compound  space group  case  method  result  observed
ZnNaAs  P4/nmm  -  SevenNet-l3i5 (machine-learned potential)  softest optical mode frequency at q = 0 (negative if unstable) 74.57 cm^-1  -
zinc-blende gallium nitride  F-43m  -  Stillinger-Weber (force field)  volume 11.5 A^3/atom  GaN (P63mc): volume 11.52 Å³/atom (diffraction)
HfSiC2  P63mc  -  PW91  hole effective mass (harmonic mean over directions) 0.393 m₀  -
AlGa3In3Sb7  R3m  -1% uniaxial strain along [0001]  CHGNet 0.3.0 (machine-learned potential)  volume 32.6 A^3/atom  -
ScGe2SbS5  P3m1  -  rVV10  hole effective mass (harmonic mean over directions) 1.325 m₀  -
Hf3ZrC3As  Pmmm  -  DFT-PBE  formation energy from the elements -0.79 eV/atom  -
ZrHf2CN2  C2  -  SevenNet-0 (machine-learned potential)  softest optical mode frequency at q = 0 (negative if unstable) 92.42 cm^-1  -
MoPtSe2Te2  P3m1  -  PBE+D3(BJ)  DOS within ~0.2 eV of E_F 0.462 states/eV per atom  -